First-principles data

Task: estimate the GW (G0W0 from r2SCAN) result for MgAl28O42 [P3].
Answer: computed Eg 5.81 eV

Q: What does r2SCAN give for Ge1 O8 Ti3 [P4_122]?
A: The magnetic moment is 0.00 μ_B/atom.

Q: What does r2SCAN give for m-LaVO4?
A: The modulus of elasticity in shear is 43 GPa and the Young's modulus is 112 GPa.

Task: estimate the the study of doping limits (r2SCAN, against HSE06's band edges) result for Ga1 Lu1 O13 Sn4 Zr1 [C2/m].
Answer: EF − EV at the p-type doping limit 2.58 eV and n-type doping limit below the CBM -0.38 eV

Q: What does r2SCAN give for ordered Hf0.5Zr0.5O2 [C2/m]?
A: The compression modulus is 190 GPa.

Task: estimate the r2SCAN result for a neutral O vacancy defect (Vac_{O}) in Hf1 O6 Pb2 [Pbcn] (μ_O at the O-rich limit).
Answer: E_form 1.82 eV

Task: estimate the HSE06 with spin-orbit coupling where it matters, at 300 K result for Al2 Ba1 Cl2 Ge2 Mg3 O10 [C2] (carriers: electrons).
Answer: HSE06 electron DOS mass 0.39 m_0

Task: estimate the r2SCAN result for Cs1 Gd1 Ir4 Si4 [P4/mmm].
Answer: magnetic moment 0.00 μ_B/atom

Q: What does r2SCAN-L give for Al2 Rh3 Ti1 [P4/nmm]?
A: The spontaneous magnetization is 0.00 T and the absolute spin polarisation at the Fermi level is 0.00 %.

Task: estimate the r2SCAN result for fcc Ga.
Answer: cell volume per atom 17.9 Å³ per atom
In experiments on Ga (Cmcm), the volume is 18.68 Å³/atom (257 K, diffraction).

Task: estimate the r2SCAN result for Ba2Sc8Ni7Sb8S2 [P-4m2].
Answer: surface energy of the most stable facet and termination 0.24 J m⁻² and Φ (lowest-energy face, lowest-energy termination) 1.48 eV

Q: What does r2SCAN+rVV10 give for Ba15 Fe8 K1 S32 [Cm]?
A: The compression modulus is 42 GPa.